Computed values

We ran PET-OMAD-S (machine-learned potential) on ZrSc₄N₅ (space group No. 87) (with the lattice vectors of Y₄ZrN₅) and found that its elastic constant C44 is 145.2 GPa, its Poisson's ratio (Hill average) is 0.156, its longitudinal speed of sound in a polycrystal is 7.500 km/s, its transverse speed of sound in a polycrystal is 4.787 km/s and its elastic Debye temperature is 655.8 K.

We ran PET-OMat-S (machine-learned potential) on Hg2RhAl3 (space group R-3m) (at 10 GPa) and found that its elastic constant C44 is 40.87 GPa, its Poisson's ratio (Hill average) is 0.395, its longitudinal speed of sound in a polycrystal is 4.250 km/s, its transverse speed of sound in a polycrystal is 1.774 km/s and its elastic Debye temperature is 235.0 K.

We ran PBEsol on NiCo₂Fe₉ (space group No. 123) and found that its elastic constant C44 is 142.6 GPa, its Poisson's ratio (Hill average) is 0.295, its longitudinal speed of sound in a polycrystal is 6.347 km/s, its transverse speed of sound in a polycrystal is 3.421 km/s and its elastic Debye temperature is 510.9 K.

When PtCoTi₆ (space group No. 139) is calculated with PET-OMat-S (machine-learned potential), the elastic constant C44 is 76.99 GPa, the Poisson's ratio (Hill average) is 0.341, the longitudinal speed of sound in a polycrystal is 5.233 km/s, the transverse speed of sound in a polycrystal is 2.574 km/s and the elastic Debye temperature is 343.1 K.

When Zn₄Co₅Ta (space group No. 123) is calculated with PBEsol (remark: doubtful: the cell is unstable against strain in DFT), the elastic constant C44 is 109.0 GPa and the Poisson's ratio (Hill average) is 0.330.

When PdNiYb₂Sb₂ (space group No. 115) (with the lattice vectors of Yb₂PdPtSb₂) is calculated with PBEsol (remark: doubtful: the cells may be in different spin or electronic states, so their differences needn't come from the stated change), the elastic constant C44 is 29.02 GPa.

When chalcopyrite AISe (space group No. 122) is calculated with LDA, the elastic constant C44 is 13.88 GPa, the Poisson's ratio (Hill average) is 0.411, the longitudinal speed of sound in a polycrystal is 3.560 km/s, the transverse speed of sound in a polycrystal is 1.383 km/s and the elastic Debye temperature is 155.5 K. As measured, it has a longitudinal speed of sound of 3.296 km/s (tetragonal chalcopyrite, ceramic, ultrasonic resonance interference), a transverse speed of sound of 1.515 km/s (tetragonal chalcopyrite, ceramic, ultrasonic resonance interference) and a Debye temperature of 138 K (chalcopyrite, single crystal).

When Cu3Ga (space group Pm-3m) is calculated with HSE06, the elastic constant C44 is 77.88 GPa, the Poisson's ratio (Hill average) is 0.366, the longitudinal speed of sound in a polycrystal is 4.491 km/s, the transverse speed of sound in a polycrystal is 2.066 km/s and the elastic Debye temperature is 298.0 K.

We ran PET-OMat-S (machine-learned potential) on Hf5Pt4Au (space group P4/mmm) and found that its elastic constant C44 is 34.48 GPa and its Poisson's ratio (Hill average) is 0.425.

When Al₂Ga₄InAs₇ (space group No. 160) is calculated with MACE-MPA-0 (machine-learned potential), the elastic constant C44 is 25.17 GPa, the Poisson's ratio (Hill average) is 0.303, the Vickers hardness (empirical estimate) is 4.455 GPa, the longitudinal speed of sound in a polycrystal is 4.700 km/s, the transverse speed of sound in a polycrystal is 2.498 km/s and the elastic Debye temperature is 286.6 K.

We ran PBEsol on ordered Rb₀.₅K₂.₅As (space group No. 156) and found that its elastic constant C44 is 5.18 GPa, its Poisson's ratio (Hill average) is 0.297, its longitudinal speed of sound in a polycrystal is 3.072 km/s, its transverse speed of sound in a polycrystal is 1.652 km/s and its elastic Debye temperature is 164.2 K.

When PtRhScLi (space group No. 216) (with the lattice vectors of MgScRhPt) is calculated with PBEsol, the elastic constant C44 is 48.89 GPa, the Poisson's ratio (Hill average) is 0.333, the longitudinal speed of sound in a polycrystal is 3.918 km/s, the transverse speed of sound in a polycrystal is 1.959 km/s and the elastic Debye temperature is 261.0 K.

When Al₄CuTi₅ (space group No. 123) is calculated with SevenNet-l3i5 (machine-learned potential), the elastic constant C44 is 63.43 GPa, the Poisson's ratio (Hill average) is 0.341, the longitudinal speed of sound in a polycrystal is 6.074 km/s, the transverse speed of sound in a polycrystal is 2.987 km/s and the elastic Debye temperature is 397.7 K.

We ran PET-OMat-S (machine-learned potential) on MnVLaP₂ (space group No. 119) and found that its elastic constant C44 is 46.93 GPa, its Poisson's ratio (Hill average) is 0.287, its longitudinal speed of sound in a polycrystal is 4.868 km/s, its transverse speed of sound in a polycrystal is 2.658 km/s and its elastic Debye temperature is 340.0 K.

When BAl₂Sb₂As (space group No. 156) is calculated with SevenNet-0 (machine-learned potential), the elastic constant C44 is 15.67 GPa, the Poisson's ratio (Hill average) is 0.363, the Vickers hardness (empirical estimate) is 2.777 GPa, the longitudinal speed of sound in a polycrystal is 4.361 km/s, the transverse speed of sound in a polycrystal is 2.023 km/s and the elastic Debye temperature is 236.5 K.

When BaNa₂SiSe₄ (space group No. 121) is calculated with PET-OMat-S (machine-learned potential), the elastic constant C44 is 10.60 GPa, the Poisson's ratio (Hill average) is 0.361, the longitudinal speed of sound in a polycrystal is 3.151 km/s, the transverse speed of sound in a polycrystal is 1.469 km/s and the elastic Debye temperature is 160.3 K.

When Co₃Fe₂Ni₂ (space group No. 160) is calculated with SevenNet-0 (machine-learned potential), the elastic constant C44 is 36.87 GPa, the Poisson's ratio (Hill average) is 0.356, the longitudinal speed of sound in a polycrystal is 5.326 km/s, the transverse speed of sound in a polycrystal is 2.517 km/s and the elastic Debye temperature is 379.6 K.

When TaMoNiAl9 (space group R3) is calculated with PET-OMat-S (machine-learned potential), the elastic constant C44 is 81.80 GPa, the Poisson's ratio (Hill average) is 0.270, the longitudinal speed of sound in a polycrystal is 6.381 km/s, the transverse speed of sound in a polycrystal is 3.584 km/s and the elastic Debye temperature is 477.8 K.

When caesium tetrafluoroargentate(III) (space group No. 123) is calculated with SevenNet-0 (machine-learned potential), the elastic constant C44 is 5.04 GPa, the Poisson's ratio (Hill average) is 0.354, the longitudinal speed of sound in a polycrystal is 3.523 km/s, the transverse speed of sound in a polycrystal is 1.674 km/s and the elastic Debye temperature is 207.2 K.

When AlB2-type yttrium diboride (space group No. 191) is calculated with PET-OMat-S (machine-learned potential), the elastic constant C44 is 163.5 GPa, the Poisson's ratio (Hill average) is 0.130, the longitudinal speed of sound in a polycrystal is 8.271 km/s, the transverse speed of sound in a polycrystal is 5.395 km/s and the elastic Debye temperature is 767.2 K.

We ran PET-OMat-S (machine-learned potential) on Hf3Cr2C2N3 (space group I4mm) and found that its elastic constant C44 is 107.0 GPa, its Poisson's ratio (Hill average) is 0.255, its longitudinal speed of sound in a polycrystal is 6.246 km/s, its transverse speed of sound in a polycrystal is 3.583 km/s and its elastic Debye temperature is 531.8 K.

When CrMoNb₂N₄ (space group No. 187) is calculated with SevenNet-l3i5 (machine-learned potential), the elastic constant C44 is 12.98 GPa, the Poisson's ratio (Hill average) is 0.430, the longitudinal speed of sound in a polycrystal is 6.821 km/s, the transverse speed of sound in a polycrystal is 2.385 km/s and the elastic Debye temperature is 366.7 K.

When AlCu₃Ir₄ (space group No. 139) is calculated with PET-OMAD-S (machine-learned potential), the elastic constant C44 is 147.1 GPa, the Poisson's ratio (Hill average) is 0.339, the longitudinal speed of sound in a polycrystal is 4.771 km/s, the transverse speed of sound in a polycrystal is 2.353 km/s and the elastic Debye temperature is 336.0 K.

When Co₂Ni₃Mo (space group No. 187) is calculated with MACE-MPA-0 (machine-learned potential), the elastic constant C44 is 68.17 GPa, the Poisson's ratio (Hill average) is 0.343, the longitudinal speed of sound in a polycrystal is 5.913 km/s, the transverse speed of sound in a polycrystal is 2.888 km/s and the elastic Debye temperature is 423.8 K.